First-principles data

Cd2Al3GaSe8 in C2 by PET-MAD-S 1.6 (machine-learned potential) => volume 26.1 Å³ per atom
C8H20AsLiO4 in C2/c, monoclinic by HSE06+D3(BJ) => theoretical band gap 1.31 eV
Hg2CdSeTe2 in P3m1, trigonal by hybrid DFT (HSE06) (remark: doubtful: it includes the strain energy of another functional's geometry) => energy of formation -0.41 eV per atom
Mo4Rh8Co3Ru in Cm by r2SCAN+rVV10 (remark: doubtful: it includes the strain energy of another functional's geometry) => energy of formation -0.16 eV per atom
B2SbAs in Cm, +1% uniaxial strain along [100] by GW (G₀W₀@r2SCAN) => theoretical smallest direct gap 1.278 eV
Ruddlesden-Popper Sr2SnO4 in I4/mmm, tetragonal, P = 6 GPa by DFT (r2SCAN) => theoretical smallest direct gap 4.321 eV [experiment: Sr2SnO4 (Cmce) at ambient pressure: optical gap = 4.6 eV (roughly, at an unstated temperature, by optical absorption)]
RbKS5 in Cm, monoclinic by DFT (LDA) => mean electron mass 0.90 electron masses
Mo2VSi2 in P4/mbm, tetragonal, -2.4% equibiaxial strain in (001) by DFT (r2SCAN) => lattice constant a 6.301 Å, lattice constant c 3.423 Å, density 7.307 g/cm³, mean distance to the nearest neighbour 2.433 Å, shortest distance from V to its first shell of neighbours 2.456 Å, longest distance from V to its first shell of neighbours 2.456 Å